DFT results

With HSE03, we obtain for Y2ScGaN4 (space group R3m) (on the lattice of Y2ScInN4) a calculated electronic band gap of 1.46 eV. With DFT-PBEsol, we obtain for Ag₂Cu₃NiSn₂ (space group Pm, no. 6) a calculated electronic band gap of 0.00 eV. Calculations on As₈Te₉ (space group R-3m, no. 166) (biaxially strained by -0.5% in the (0001) plane) with PBE+D3(BJ) yield a calculated electronic band gap of 0.00 eV. With WC, we obtain for RuTi₂ (space group Fm-3m, no. 225) (keeping the CoTi₂ lattice) a calculated electronic band gap of 0.00 eV. Experiment gives AlNb3 (Pm-3n) a band gap of 0 eV (a metal, no gap). Calculations on AlNb₃ (space group Fm-3m, no. 225) with DFT (r2SCAN) yield a calculated electronic band gap of 0.00 eV. With PBE0@PBE, we obtain for ordered InSe₀.₇₅S₀.₂₅ (space group P3m1, no. 156) (biaxially strained by -1% in the (0001) plane) a calculated electronic band gap of 1.94 eV. Measurements on CaTe (Fm-3m) find an optical gap of 4.1 eV. Calculations on rock-salt CaTe (space group Fm-3m) with HSE06@PBE yield a calculated electronic band gap of 2.33 eV. Calculations on Sc₃TaO₇ (space group C222₁, no. 20) with r2SCAN+rVV10 yield a calculated electronic band gap of 3.88 eV. In experiments on unstrained BaTiO3 (perovskite, P4mm), the band gap is 3.3 eV (approximate). Calculations on rhombohedral BaTiO3 (space group R3m) (-3% biaxial strain in the (0001) plane) with GW (G0W0@PBE) yield a calculated electronic band gap of 3.54 eV. With HSE06@PBE, we obtain for GaAl2Sb3 (space group Imm2) (+0.75% uniaxial strain along [010]) a calculated electronic band gap of 1.32 eV. With DFT-PBE, we obtain for γ-TiH (space group P4₂/mmc, no. 131) a calculated electronic band gap of 0.00 eV. Calculations on Ni₃Cu₃Al₂ (space group R3m, no. 160) (P = 3 GPa) with DFT-PBEsol yield a calculated electronic band gap of 0.00 eV. Calculations on Ca₂ScNbO₆ (space group Pmm2, no. 25) (keeping the Sr₂ScNbO₆ lattice) with DFT-PBEsol yield a calculated electronic band gap of 2.23 eV. With HSE06@PBE, we obtain for ordered Ge₀.₇₅Si₀.₂₅O₂ (space group Cmmm, no. 65) (+3% biaxial strain in (001), no Poisson relaxation) a calculated electronic band gap of 3.53 eV. Calculations on BiSbAs₂O₁₀ (space group P-1, no. 2) (biaxially strained by +2% in the (100) plane) with HSE06@PBE yield a calculated electronic band gap of 2.16 eV. With HSE06@PBE, we obtain for ordered W₀.₇₅Mo₀.₂₅Se₂ (space group Pmm2, no. 25) (+3% [010] uniaxial strain, lateral dimensions fixed) a calculated electronic band gap of 1.40 eV. Calculations on a sheet of SnPtS4 with DFT-PBEsol yield a calculated electronic band gap of 1.18 eV. With DFT-PBEsol, we obtain for NbWP₂Cl₂ (space group P-6m2, no. 187) a calculated electronic band gap of 0.00 eV. Calculations on BaTaNb₂O₆ (space group Cm, no. 8) with LAK yield a calculated electronic band gap of 0.00 eV. Calculations on Na₆Cl₅Br (space group Cmmm, no. 65) (biaxially strained by -1% in the (010) plane) with PBE0@PBE yield a calculated electronic band gap of 6.87 eV. When unstrained LiGaS2 (orthorhombic Pna21) is measured, the band gap is 4.15 eV (single crystal, optical absorption). With GW (G0W0@PBE), we obtain for LiGaS₂ (space group P-3m1, no. 164) (biaxially strained by +3% in the (0001) plane) a calculated electronic band gap of 2.58 eV. With HSE03, we obtain for Cr₂F₅ (space group C2/c, no. 15) (collinear AFM, moments changing sign from one (001) plane to the next) a calculated electronic band gap of 2.47 eV. With mBJ, we obtain for SnGeSeTe (space group Pmc2₁, no. 26) (biaxially strained by +2% in the (100) plane) a calculated electronic band gap of 0.75 eV. Calculations on ordered Hf₀.₂₅Zr₀.₇₅O₂ (space group P-4m2, no. 115) (biaxially strained by +2.25% in the (100) plane) with GW (G0W0@PBEsol) yield a calculated electronic band gap of 5.75 eV. In experiments on ZnTe (cubic, F-43m), the band gap is 2.28 eV (300 K, direct). Calculations on ZnTe (space group P6₃mc, no. 186) with DFT (LDA) yield a calculated electronic band gap of 1.10 eV. With hybrid DFT (HSE06), we obtain for an atomically thin sheet of ZrSnSe₄ (keeping the ZrSnS₄ lattice) a calculated electronic band gap of 0.00 eV. With GW (G0W0@PBE), we obtain for K2HF (space group P4/mmm) (+1% biaxial strain in the (110) plane) a calculated electronic band gap of 6.88 eV. With HSE06@PBE, we obtain for InGa₆AlN₈ (space group P-42m, no. 111) (+2.4% biaxial strain in (001), no Poisson relaxation) a calculated electronic band gap of 2.22 eV. Calculations on KLaAsCl (space group R3m, no. 160) with DFT-PBE yield a calculated electronic band gap of 1.81 eV. With DFT (LDA), we obtain for Sr₃P₂O₈ (space group R-3m, no. 166) (keeping the Ba₃P₂O₈ lattice) a calculated electronic band gap of 4.90 eV. In the lab, WMoS2Se2 (alloy, P63/mmc) shows an optical gap of 1.74 eV (nanostructure, UV-Vis absorbance). With GW (G0W0@PBE), we obtain for WMoS₂Se₂ (space group P3m1, no. 156) a calculated electronic band gap of 1.16 eV. With GW (G0W0@PBE), we obtain for KCuH2O2 (space group C2) a calculated electronic band gap of 4.55 eV.